DFT results

[r²SCAN] ErNi4B (P6/mmm) (remark: 4f moments left out): total magnetic moment per atom = 0.00 Bohr magnetons per atom; vs observed: saturation moment per atom 1.283 μB (polycrystal, magnetization)
[r2SCAN+rVV10] Zn3TeO4F4 (P2/m): total magnetic moment per atom = 0.00 Bohr magnetons per atom
[r2SCAN+rVV10] NaF2 (Pnnm): total magnetic moment per atom = 0.33 Bohr magnetons per atom
[r²SCAN] Sc5Ir4Ga (Cmmm): total magnetic moment per atom = 0.00 Bohr magnetons per atom